tetragonal zirconium oxide sulfide (space group No. 115) | BLYP | calculated minimum direct band gap: 1.518 eV
tetragonal Al1 As4 Ga1 In2 (space group No. 115) | DFT (r2SCAN) (remark: without LO-TO splitting) | top zone-centre optical mode: 361 cm^-1
Sn2SSe3, sheet | DFT (PBE) (remark: doubtful) | valence band maximum below the vacuum level: 6.06 eV
tetragonal C5 Si4 Sn1 (space group No. 119), -0.75% biaxial strain parallel to (100) | PET-MAD-S 1.6 (machine-learned potential) | strain energy E$_s$: 1.981 meV atom⁻¹ | mean in-plane stress (negative in compression): -3.743 GPa
gray elemental selenium | DFT (PBE) (remark: doubtful) | longitudinal wave speed c$_L$ in a polycrystal: 2.086 km/s | Debye temperature (elastic): 133.4 K; vs experiment: longitudinal speed of sound = 3350 m/s, or 3.35 km/s (293 K), Debye temperature = 150 K (hexagonal, low-temperature value)
L10 iron palladium, at p = 7.5 GPa | DFT (PBEsol) | atomic volume: 12.7 Å3/atom
trigonal Al1 In2 N3 (space group No. 164) | WC | conduction-band effective mass: 0.14 m₀
BAl2PAs2 (space group Imm2) | GW (G0W0 from PBE) | calculated E$_{gap}$: 1.31 eV
tetragonal As1 Be1 Li1 (space group No. 129), ε_[100] = -2%, uniaxial | DFT (PBE) | conduction-band effective mass: 0.30 m₀
rhombohedral Cu3 S3 Sc1 (space group No. 148) | DFT (LDA) | conduction-band effective mass: 0.81 m₀
cubic C1 Sc3 Sn1 (space group No. 221), fixed Sc$_3$AlC cell | DFT (r2SCAN) | bulk modulus K: 113 GPa
Si2N2O (space group Cmc21) | PBE+D3(BJ) | conduction-band effective mass: 0.46 m₀
trigonal Cd2 Co1 Mg1 O4 (space group No. 156) | DFT (PBE) (remark: not the ground state) | atomic volume: 14.3 Å3/atom
tetragonal lithium indate (space group No. 92) | MACE-MPA-0+D3(BJ) (machine-learned potential) | formation energy from the elements: -1.86 eV/atom
tetragonal calcium titanium trioxide (space group No. 140), (001)-plane biaxial strain: +2.4%, cell clamped out of plane | DFT (PBE) | calculated E$_{gap}$: 2.08 eV; vs experiment: unstrained CaTiO3 (Pnma): band gap = 3.24 eV (powder, diffuse reflectance)
orthorhombic Nb1 Ni6 Ta1 (space group No. 25) | DFT (PBE) | atomic volume: 12.4 Å3/atom
zinc-blende boron monophosphide (space group No. 216) | DFT (LDA) | mean clamped-ion dielectric constant: 9.192 | zero-frequency electronic refractive index (directional average): 3.032 | n$_e$ − n$_o$: 0.000; vs experiment: electronic permittivity = 7.8 (300 K), refractive index = 3.25 (at 589 nm)
monoclinic Co2 O4 Pd1 Pt1 (space group No. 12), -1% biaxial strain parallel to (010) | DFT (LDA) | longest Co bond length in the first coordination shell: 1.866 Å | out-of-plane strain ε$_⊥$ for the (010) orientation: 0.935 %
monoclinic Nb2 Re1 W1 Zr2 (space group No. 12) | DFT (PBEsol) | calculated E$_{gap}$: 0.00 eV
rhombohedral In1 O4 Sc1 Zn1 (space group No. 160), (0001)-plane biaxial strain: +1.5%, cell clamped out of plane | DFT (PBEsol) | strain energy E$_s$: 6.374 meV atom⁻¹ | mean in-plane stress (negative in compression): 5.592 GPa
S4 Sn1 Ti1, two-dimensional crystal, under an in-plane biaxial strain of +1.2% | DFT (PBE) | valence band maximum below the vacuum level: 6.52 eV
rhombohedral As1 Ga4 In1 Sb4 (space group No. 160) | AM05 | formation energy from the elements: -0.14 eV/atom
Y2MoN2O2 (space group P-6m2) | DFT (PBEsol) (remark: doubtful) | spin polarisation near the Fermi level: -2.07 %
tetragonal As1 Cr2 Cu2 P1 (space group No. 99), [110]–[001] shear strain: +3.6% | DFT (PBEsol) | calculated E$_{gap}$: 0.00 eV